Computed values

In the lab, SiC (F-43m) shows a Debye temperature of 1200 K (3C, 300 K). In the lab, SiC (phase not stated) shows a transverse speed of sound of 7.54 km/s (ceramic, armour-grade tile, density 3.152 g/cm3, ultrasonic). We ran SevenNet-0 (machine-learned potential) on 3C-carborundum in F-43m, cubic and found that its S-wave velocity of the polycrystalline material is 6.128 km s⁻¹ and its Debye temperature Θ_D from the average sound velocity is 926.0 K.
When ZnTiSn in P63/mmc is calculated with PBEsol (remark: doubtful: it includes the strain energy of another functional's geometry), the E_form is -0.15 eV/atom.
We ran PBE on Al5Sb4As in I-4 and found that its average volume per atom is 28.8 Å³ per atom.
We ran r2SCAN on a two-dimensional structure of GaSc3SeTe5 (remark: doubtful) and found that its electronic density of states at the Fermi level N(E_F) is 0.130 states/eV per atom.
As measured, unstrained ZnS (β, F-43m) has a band gap of 3.6 eV (0 K). We ran HSE06@PBE on trigonal ZnS (zinc monosulfide) in P3m1, trigonal (biaxially strained by -3.6% in the (0001) plane) and found that its calculated E_g^dir is 3.340 eV.
We ran MACE-MPA-0 (machine-learned potential) on ZnFeO2 in P4/mmm and found that its elastic stiffness c11 is 273.9 GPa, its elastic stiffness c12 is 192.2 GPa, its elastic stiffness c13 is 23.04 GPa, its elastic stiffness c33 is 197.0 GPa and its elastic stiffness c44 is -21.16 GPa.
We ran PBE on orthorhombic Ni4InGaSn2 in Pmmm, orthorhombic (same cell size and shape as Ni4InGaAl2) and found that its density of electronic states g(E) within roughly 0.2 eV on either side of the Fermi level is 0.247 states/eV per atom.
When cubic Ce3InO in Pm-3m, cubic is calculated with r²SCAN+rVV10, the magnetization M is 0.63 μB/atom.
When CuPt-ordered InP0.5As0.5 (uniaxially strained by +0.5% along [0001]) is calculated with r2SCAN, the average volume per atom is 27.2 Å³ per atom.
When Li2NiIn in F-43m is calculated with MACE-MPA-0 (machine-learned potential) (remark: without LO-TO splitting), the highest Γ-point phonon frequency is 386 1/cm.
When trigonal BeZnSeTe in P3m1, trigonal (biaxially strained by +1.5% in the (0001) plane, cell otherwise fixed) is calculated with PBE, the calculated bandgap energy is 1.20 eV.
When orthorhombic MnFeRuNi5 in Pmm2, orthorhombic is calculated with PBEsol, the E_form is -0.01 eV/atom.
In experiments on unstrained BN (hexagonal, P63/mmc), the band gap is 6.0 eV (direct). When hexagonal boron nitride (uniaxially strained by +2.4% along [11-20]) is calculated with PBE, the calculated bandgap energy is 3.34 eV.
We ran PET-OMat-S (machine-learned potential) on TaSi5C6 in P3m1 (-2.4% biaxial strain in the (11-20) plane, other dimensions held) and found that its total energy per atom referenced to zero strain is 21.95 meV per atom and its average in-plane stress (tensile positive) is -13.87 GPa.
We ran PBE+D3(BJ) on hexagonal MoSeTe in P-6m2, hexagonal and found that its hole effective mass m_h* harmonically averaged over directions is 0.772 m0.
As measured, CdS (F-43m) has a highest zone-centre phonon of 246 cm⁻¹ (film, 4.1 nm, 100 K, in situ resonant Raman). When zinc-blende cadmium monosulfide in F-43m, cubic is calculated with PBEsol (remark: without LO-TO splitting), the highest Γ-point phonon frequency is 232 1/cm.
We ran PBEsol on trigonal MgZn3Se2Te2 in P3m1, trigonal (biaxially strained by +2.4% in the (0001) plane, cell otherwise fixed) and found that its effective mass of electrons is 0.12 m0.
When hexagonal Na3Cl2I in P-6m2, hexagonal is calculated with r2SCAN, the calculated E_g^dir is 3.310 eV.
We ran rev-vdW-DF2 on trigonal Ge2AsScO5 in P3m1, trigonal and found that its average volume per atom is 14.6 Å³ per atom.
When LaAl2Ge2 in P-3m1 (+0.75% biaxial strain in the (0001) plane) is calculated with PET-MAD-S 1.6 (machine-learned potential), the total energy per atom referenced to zero strain is 0.882 meV per atom and the average in-plane stress (tensile positive) is 0.820 GPa.
We ran LAK on CaCu5-type LaCu5 and found that its density of electronic states g(E) within roughly 0.2 eV on either side of the Fermi level is 0.638 states/eV per atom.
When NbCo2 (Fd-3m) at ambient pressure is measured, the volume is 12.95 Å³/atom (diffraction). When C36 Laves phase NbCo2 (under 20 GPa pressure) is calculated with PET-OMat-S (machine-learned potential), the average volume per atom is 11.7 Å³ per atom.
When InGa4N5 in I-4 is calculated with MACE-MPA-0 (machine-learned potential), the elastic stiffness c44 is 126.6 GPa, the ν_H is 0.254, the Vickers hardness (empirical model) is 13.04 GPa, the polycrystalline longitudinal sound velocity is 6.499 km s⁻¹, the S-wave velocity of the polycrystalline material is 3.731 km s⁻¹ and the Debye temperature Θ_D from the average sound velocity is 532.9 K.
When O3-NaCrO2 in R-3m is calculated with MACE-MPA-0 (machine-learned potential) (remark: not the ground state), the average volume per atom is 10.9 Å³ per atom.
We ran PET-MAD-S 1.6 (machine-learned potential) on trigonal Sn2Si6C7Ge in P3m1, trigonal (biaxially strained by +2.4% in the (0001) plane, cell otherwise fixed) and found that its total energy per atom referenced to zero strain is 18.19 meV per atom and its average in-plane stress (tensile positive) is 8.996 GPa.
We ran vdW-DF-cx on monoclinic Co5Pd3 in C2/m, monoclinic (uniaxially strained by -1.5% along [010]) and found that its magnetization M is 1.21 μB/atom.
We ran WC on cubic VNbC2 in Fd-3m, cubic and found that its density of electronic states g(E) within roughly 0.4 eV on either side of the Fermi level is 0.451 states/eV per atom.
When orthorhombic ordered Zr0.5Ti0.5N in Cmmm, orthorhombic (biaxially strained by +0.5% in the (010) plane) is calculated with r2SCAN, the maximum first-shell Ti–neighbour separation r_max is 2.245 Å and the lattice strain perpendicular to the (010) planes is -0.322 %.
We ran optB88-vdW on monoclinic ordered WSe1.5S0.5 in Cm, monoclinic and found that its hole effective mass m_h* harmonically averaged over directions is 0.839 m0.
When CuPt-type In0.5Ga0.5As (biaxially strained by -2% in the (0001) plane) is calculated with PBE, the average volume per atom is 26.0 Å³ per atom.
When orthorhombic InGaPAs in Pmm2, orthorhombic (biaxially strained by -0.75% in the (001) plane) is calculated with PBE, the lowest Γ-point phonon frequency excluding acoustic modes (imaginary reported as negative) is 64.97 1/cm.
We ran PET-OMat-S (machine-learned potential) on cubic LiAuPbAl in F-43m, cubic and found that its average volume per atom is 21.2 Å³ per atom.